Calculated properties

- Fe13Ge3 (space group No. 221), -3% [111] uniaxial strain: r²SCAN theoretical electronic band gap 0.00 eV
- Mg2SrP2O8 (space group No. 148): B1WC theoretical electronic band gap 7.10 eV
- RhMgF6 (space group No. 148): GGA-PBEsol volume per atom 12.6 Å³/atom
- GeSb4S7 (space group No. 164), under biaxial strain of +1.5% in the (0001) plane: GLLB-SC (remark: doubtful) direction-averaged hole mass m_h (harmonic mean) 0.446 m_0
- In2IrBa (space group No. 63), pressure: 3 GPa: r²SCAN a-axis length 4.449 Å, unit-cell parameter c 7.999 Å, calculated density 9.358 g/cm3, mean nearest-neighbor separation 2.848 Å, shortest Ir–neighbor distance in the first coordination shell 2.790 Å, volumetric change -5.707 % [expt.: In2IrBa (Cmcm): a = 4.433, b = 11.513, c = 8.06 Å (diffraction, on the paper's own axes)]
- VHf2S4Te2 (space group No. 156): rev-vdW-DF2 E_form -1.20 eV per atom
- AuRh (space group No. 141): optPBE-vdW E_form 0.18 eV per atom
- RhCo3 (space group P-6m2), on the lattice of FeCo3: WC density of electronic states g(E) within roughly 0.2 eV on either side of the Fermi level 1.208 states/eV per atom, avg. Fermi velocity v_F 2.824 10⁵ m/s, spin polarisation of the electronic states near the Fermi level -3.56 %, maximum spin magnetic moment on a single atom 1.623 Bohr magnetons
- Ta2WVSe8 (space group P3m1): r2SCAN+rVV10 (remark: doubtful) density of electronic states g(E) within roughly 0.4 eV on either side of the Fermi level 0.397 states/eV per atom, spin polarisation of the electronic states near the Fermi level 2.63 %
- chromium ditelluride (space group No. 12), with the lattice vectors of VTe2: rev-vdW-DF2 density of electronic states g(E) within roughly 0.4 eV on either side of the Fermi level 0.595 states/eV per atom, spin polarisation of the electronic states near the Fermi level 53.96 %, maximum spin magnetic moment on a single atom 2.573 Bohr magnetons
- Ta2Sn2SSe7 (space group No. 156): OFR2 density of electronic states g(E) within roughly 0.4 eV on either side of the Fermi level 0.342 states/eV per atom
- Ru5Pt4 (space group No. 139): PET-OMat-S (machine-learned potential) stiffness matrix element C44 106.4 GPa, VRH Poisson's ratio 0.318, longitudinal sound velocity v_l (polycrystalline) 5.046 km/s, v_t (polycrystal) 2.608 km/s, Debye characteristic temperature from elastic data 355.8 K
- D022-type trinickel aluminide: r²SCAN calculated density 7.666 g/cm3, mean nearest-neighbor separation 2.466 Å, a-axis length 3.630 Å, unit-cell parameter c 6.675 Å, mean distance d_avg of the 12 nearest atoms from the Al site 2.499 Å [expt.: Ni3Al (Pm-3m): density = 7.5 g/cm³]
- SnIr2LaSi (space group No. 107): GGA-PBEsol bulk modulus 138 GPa
- AlIrZr (space group No. 189), with the lattice vectors of ZrIrSn: r²SCAN density of electronic states g(E) within roughly 0.2 eV on either side of the Fermi level 0.607 states/eV per atom
- face-centered cubic Rn, R-3m symmetry prior to optimization: r2SCAN+D3(BJ) bulk modulus 3 GPa
- GeSi5 (space group No. 21): mBEEF volume per atom 20.3 Å³/atom
- TiV2Cu (space group P4mm): GGA-PBEsol density of electronic states g(E) within roughly 0.2 eV on either side of the Fermi level 1.114 states/eV per atom, avg. Fermi velocity v_F 2.543 10⁵ m/s
- In3BN2P2 (space group P3m1), -2.4% biaxial strain in the (0001) plane: r²SCAN ε_⊥ (normal to the (0001) plane) 1.217 %
- TiZnP2O8 (space group No. 12): r²SCAN direction-averaged hole mass m_h (harmonic mean) 2.104 m_0
- Ni9YLa2 (space group No. 166): vdW-DF-C09 (remark: doubtful: it includes the strain energy of another functional's geometry) E_form -0.34 eV per atom
- strontium dibromide (space group No. 194): SevenNet-l3i5 (machine-learned potential) E_form -2.04 eV per atom [expt.: SrBr2 (P4/n): formation enthalpy = -171 kcal/mol (298 K)]
- fcc nickel, +0.75% [111] uniaxial strain: GGA-PBEsol magnetic moment per atom 0.60 μ_B/atom [expt.: unstrained Ni (Fm-3m): saturation moment per atom = 0.6 μB (bulk value)]
- NpMn2 (space group Fd-3m): GGA-PBEsol (remark: doubtful) calculated density 14.55 g/cm3, mean nearest-neighbor separation 2.549 Å, a-axis length 6.816 Å, mean distance d_avg of the 6 nearest atoms from the Mn site 2.410 Å